Calculated properties

| compound | symmetry | system | functional | remark | result | observed |
|---|---|---|---|---|---|---|
| AlB2-type zirconium diboride | P6/mmm, #191 | -0.8% (11-20) biaxial strain | PET-OMat-S (machine-learned potential) | - | volume 10.2 Å^3/atom | unstrained ZrB2 (P6/mmm): volume = 10.18 Å³/atom (diffraction) |
| GaScN2 | R-3m | - | AM05 | - | calculated Eg (direct) 1.219 eV | - |
| NiCuSn2 | P-3m1 | - | GGA-PBE | - | volume 18.3 Å^3/atom | - |
| zinc-blende cadmium sulfide | F-43m, #216 | -1.5% (111) biaxial strain | GGA-PBEsol | - | harmonic mean of the directional hole effective masses 0.272 m₀; Voigt–Reuss–Hill shear modulus 16.79 GPa; E_VRH 46.42 GPa; strain energy 3.519 meV/atom; avg. in-plane stress (+ = tension) -1.474 GPa | unstrained CdS (P63mc): hole mass = 0.8 m_e (300 K); unstrained CdS (hexagonal, P63mc): shear modulus = 15 GPa (polycrystal, 293 K), Young's modulus = 42 GPa (293 K, polycrystal average from single-crystal data) |
| NbMoGe4 | P4/mmm | - | GGA-PBE | - | lowest q = 0 optical phonon frequency ν_opt (minus sign if imaginary) 118.3 cm^-1 | - |
| NaCl (sodium chloride) | - | - | PET-OMAD-S (machine-learned potential) | - | Voigt–Reuss–Hill shear modulus 15.34 GPa; E_VRH 38.25 GPa; C11 53.77 GPa; C12 10.94 GPa; C44 12.23 GPa; maximum zone-centre phonon frequency ω_max of the modelled cell 181.1 cm^-1 | shear modulus = 15 GPa (cubic, polycrystal, 293 K), Young's modulus = 40 GPa (rock salt), C11 = 49 GPa (NaCl structure, 298 K, adiabatic), C12 = 12.4 GPa (single crystal, 298 K, adiabatic), C44 = 13.3 GPa (at 4.2 K, on a single crystal) |
| antifluorite rubidium telluride | - | - | rSCAN | - | electron band mass 0.31 m₀ | - |
| Mg4Ni3AgSb4 | P-43m, #215 | - | GGA-PBEsol | - | ρ_calc 6.280 g/cm³; avg. NN distance rNN 2.627 Å; lattice constant a 6.123 Å; mean bond length at the Ni site for 8-fold coordination 2.625 Å; mean bond length at the Ag site for 8-fold coordination 2.734 Å | - |
| ordered Sn0.25Si0.75 | Fmm2, #42 | +1% (001) biaxial strain | MACE-MPA-0 (machine-learned potential) | - | strain energy 1.396 meV/atom; avg. in-plane stress (+ = tension) 0.876 GPa | - |
| LuPt3 | Pm-3m | on the lattice of ScPt3 | GGA-PBEsol | - | N(E) within ~0.2 eV of EF 0.639 states/eV per atom; average Fermi velocity 4.156 10⁵ m/s | - |
| K4HCl3 | Pm-3m | - | PET-OMAD-S (machine-learned potential) | - | Voigt–Reuss–Hill shear modulus 10.29 GPa; E_VRH 25.74 GPa; maximum zone-centre phonon frequency ω_max of the modelled cell 366.3 cm^-1; mixing enthalpy with respect to Fm-3m KCl and Fm-3m KH 16.35 meV/atom; isotropic Poisson ratio (VRH) 0.250; longitudinal sound velocity vl (polycrystalline) 4.063 km/s | - |
| ZnTe (zinc telluride) | - | - | GGA-PBEsol | - | longitudinal sound velocity vl (polycrystalline) 3.811 km/s; vt (polycrystal) 2.059 km/s; θD^el 225.4 K | longitudinal speed of sound = 3.8 km/s (298 K), Debye temperature = 230 K (calorimetric, low-temperature heat capacity) |
| ordered AgBr0.5Cl0.5 | P4/mmm, #123 | - | GFN1-xTB (tight binding) | - | calculated E_gap 1.56 eV | - |
| 1T-tin diselenide | - | - | PBE+D3(BJ) | - | C44 10.44 GPa; isotropic Poisson ratio (VRH) 0.267 | - |
| hcp magnesium | - | - | r2SCAN meta-GGA | doubtful | N(E) within ~0.4 eV of EF 0.325 states/eV per atom | - |
| YLiGe | P63mc, #186 | - | GGA-PBEsol | without LO-TO splitting | highest-frequency Γ mode without LO–TO splitting 463 cm^-1 | - |